Benchmark for Sb5O7I (P21/c)

Band gap
- calculated, r2SCAN, corrected for spin-orbit coupling: 2.85 eV
- calculated, vdW-DF-cx: 2.44 eV
- calculated, LDA: 2.32 eV
- calculated, vdW-DF3-opt2: 2.45 eV
- calculated, r2SCAN: 3.02 eV
- calculated, LC-ωPBE, on the r2SCAN+rVV10 structure: 8.39 eV
- calculated, PBE0: 4.39 eV
- calculated, PBE0, on the r2SCAN+rVV10 structure: 4.25 eV
- calculated, G₀W₀@PBE, on the r2SCAN+rVV10 structure: 4.00 eV
- calculated, r2SCAN+rVV10: 2.98 eV
- calculated, HSE06: 3.56 eV
- calculated, BEEF-vdW: 2.62 eV
- calculated, HISS, on the r2SCAN+rVV10 structure: 3.93 eV
- calculated, PBE: 2.62 eV
- expt.: 3.3 eV (optical gap, 2MC, single crystal, 298 K, optical absorption edge)

Volume
- calculated, vdW-DF-cx: 18.48 Å³/atom
- calculated, r2SCAN+rVV10: 18.99 Å³/atom
- calculated, HSE06: 20.76 Å³/atom
- calculated, r2SCAN0: 19.93 Å³/atom
- calculated, LDA: 17.55 Å³/atom
- calculated, BEEF-vdW: 22.03 Å³/atom
- calculated, PBE: 21.3 Å³/atom
- calculated, r2SCAN: 20 Å³/atom
- calculated, vdW-DF2: 22 Å³/atom
- calculated, PBE0: 20.6 Å³/atom
- calculated, rVV10: 19.62 Å³/atom
- calculated, PBE+D3: 18.83 Å³/atom
- calculated, vdW-DF3-opt2: 18.92 Å³/atom
- calculated, SCAN: 19.68 Å³/atom
- expt.: 19.20 Å³/atom (diffraction)